{"formula": "Nb5Ni4P4", "sg": "I4/m", "xc": "DFT (PBE)", "net magnetic moment μ [μ_B/atom]": 0.00}
{"formula": "Pb2BiVO6", "sg": "P4/mmm", "case": "at 12 GPa", "xc": "r2SCAN meta-GGA", "remark": "not the ground state", "net magnetic moment μ [μ_B/atom]": 0.12}
{"formula": "cubic EuTiO3", "xc": "PW91", "net magnetic moment μ [μ_B/atom]": 1.37, "experimental value": "EuTiO3 (perovskite, slightly tetragonal at low temperature, I4/mcm): saturation moment per atom 1.346 μB (powder, SQUID magnetometry)"}
{"formula": "NaAgCrO3", "sg": "Fddd", "xc": "PBE+U", "net magnetic moment μ [μ_B/atom]": 0.00}